Q: What does r2SCAN+rVV10 give for a PbZr₃Si₄O₁₆(101) slab [C222, No. 21]?
A: The semilocal IP is 8.16 eV and the EA (semi-local DFT) is 5.35 eV.

Q: What does HSE (33% exact exchange) defect energies in mass action give for 40% GaP-alloyed GaAs:Be (N_Be = 10^17.15 cm⁻³, T_growth = 600 °C, anion share = 0.4)?
A: The log₁₀ of the hole density in cm⁻³ is 17.12 and the dopant supersaturation is -0.586 eV.

Task: estimate the r2SCAN+rVV10 result for KLi₃O₂ [P31m, No. 157].
Answer: theoretical E_g 3.87 eV

Q: What does r2SCAN+rVV10 give for Pt₂Pb [I4/mmm, No. 139]?
A: The atomic volume is 20.3 Å^3/atom.

Task: estimate the r2SCAN result for TlGeBO₅ [C2/c, No. 15].
Answer: formation enthalpy -1.69 eV/atom

Q: What does VASP (PBEsol with hybrid band edges) give for WSe₂:Nb ([Nb] = 10^17.1 cm⁻³, growth temperature 600 °C, anion share 0.3)?
A: The log₁₀ of the hole density in cm⁻³ is 16.77, the acceptor energy level is 0.139 eV, the log10 of the solubility limit in cm⁻³ is 20.31 and the dopant supersaturation is -1.13 eV.

Task: estimate the VASP (PBEsol with hybrid band edges) result for as-grown Si:Al (Al concentration 10^18 cm⁻³, growth at 1200 °C) (remark: in holes, at the solubility limit).
Answer: log₁₀(doping limit/cm⁻³) 19.59

Task: estimate the r2SCAN+rVV10 result for a CaN(311̄) slab [C2/m, No. 12].
Answer: surface energy per unit area 0.76 J m-2

Task: estimate the r2SCAN result for Cs₅Mo₄O₁₃(OH)₃ [R3, No. 146].
Answer: ρ_calc 3.60 g/cc, energy relative to competing phases 75 meV atom⁻¹ and cohesive energy E_c 4.79 eV/atom

Q: What does r2SCAN give for MoNiP [P6̄2m, No. 189]?
A: The ρ_calc is 8.47 g/cc, the energy relative to competing phases is -43 meV atom⁻¹, the cohesive energy E_c is 5.14 eV/atom and the DOS at the Fermi level is 0.79 per eV per atom.
In the lab, it shows a density of 8.26 g/cm³ (ordered Fe2P (C22) type, measured density).

Task: estimate the r2SCAN result for a LaPdGe₂(110) slab [Cmcm, No. 63].
Answer: surface energy per unit area 1.11 J m-2

Task: estimate the r2SCAN+rVV10 result for chalcopyrite silver indium telluride.
Answer: atomic volume 33.5 Å^3/atom
When it is measured, the volume is 33.02 Å³/atom (diffraction).

Q: What does VASP (PBEsol with hybrid band edges) give for MoS₂:P ([P] = 10^17.85 cm⁻³, growth temperature 680 °C, anion share 0.65)?
A: The log₁₀ of the hole density in cm⁻³ is 16.37, the log10 of the solubility limit in cm⁻³ is 17.20 and the dopant supersaturation is 0.209 eV.

Q: What does band alignment in G0W0 (on r2SCAN's bands) give for a BaPbOI₂(001) slab [C2/m, No. 12]?
A: The G0W0 ionization potential is 7.35 eV and the EA (G0W0, most stable surface) is 3.25 eV.

Q: What does r2SCAN+rVV10 give for tin(IV) sulfide [P4₂/nmc, No. 137]?
A: The ρ_calc is 3.92 g/cc, the energy relative to competing phases is 107 meV atom⁻¹ and the cohesive energy E_c is 3.62 eV/atom.
In experiments on SnS2 (P-3m1), the density is 4.49 g/cm³ and the cohesive energy is 3.49 eV per atom (heats of formation).

Q: What does r2SCAN give for a BaIr₂Sn₂(103) slab [I4/mmm, No. 139]?
A: The surface energy per unit area is 0.82 J m-2.

Task: estimate the HSE (25% exact exchange in Si, 33% in Ge) result for Ge with 35% Si, doped with 10^20.37 cm⁻³ Ga, grown at 900 °C with 10^−1.5 bar of hydrogen, annealed at 650 °C.
Answer: acceptor energy level 0.0244 eV

Q: What does HSE06 give for GaAl3Sb4 [P-43m]?
A: The theoretical E_g is 1.12 eV.

Task: estimate the PET-MAD, on a structure that it relaxed and DFT didn't result for the (001) surface of PdHf2Te2 [I4/mmm].
Answer: H adsorption energy from a machine-learned potential (structure relaxed with the same potential) -0.10 eV, E_ads(CO) from MLIP relaxation -0.07 eV and hydrogen adsorption energy minus CO adsorption energy, relaxed and evaluated with a machine-learning interatomic potential -0.03 eV

Task: estimate the r2SCAN result for Rb₂HfTeO₆ [Fm3̄m, No. 225].
Answer: average LO phonon energy 71 meV

Q: What does r2SCAN give for the (111) surface of MoAl12 [Im-3]?
A: The work function Φ is 4.33 eV.

Task: estimate the HSE (25% exact exchange in Si, 33% in Ge) defect energies with mass action result for as-grown Si:Ga (Ga concentration 10^19.5 cm⁻³, growth at 1100 °C).
Answer: log₁₀ of the hole density in cm⁻³ 19.50, log10 of the solubility limit in cm⁻³ 19.90 and dopant supersaturation -0.206 eV

Task: estimate the r2SCAN+rVV10 result for a GaTeCl(010) slab [Pnnm, No. 58].
Answer: surface energy per unit area 0.13 J m-2

Task: estimate the r2SCAN+rVV10 result for LaSbOSe₂ [P4/nmm, No. 129].
Answer: atomic volume 24.0 Å^3/atom